Computed values

We ran DFT-LDA on akimotoite (MgSiO3) (R-3) and found that its volume is 9 Å^3/atom. Experimentally, MgSiO3 (R-3) has a volume of 8.75 Å³/atom (diffraction).

We ran PET-OMAD-S (machine-learned potential) on L12 Pd3Sn and found that its compression modulus is 169 GPa.

We ran DFT (PBE) on V3Fe2Si (Fd-3m) and found that its magnetization M is 0.1 μ_B/atom.

We ran DFT (PBE) on CuAu-type NiPt (no spin) (remark: doubtful) and found that its N(E) within ~0.4 eV of E_F is 1.703 states/eV per atom.

When Mn2Al2PbSn (P4mm) is calculated with MACE-MPA-0 (machine-learned potential), the volume is 18 Å^3/atom.

We ran DFT (PBE) on MnRuPt3Ni3 (P4mm) (+1% biaxial strain in the (001) plane) and found that its strain along the (001) plane normal is -1.224 %.

When ordered In0.5Ga0.5Te (I222) (-1% biaxial strain in the (010) plane) is calculated with DFT (PBE), the distance from Ga to its farthest first-shell neighbor is 3.614 Å and the strain along the (010) plane normal is 0.836 %.

When ordered W0.5Mo0.5N (Pmm2) is calculated with RPBE, the volume is 10 Å^3/atom.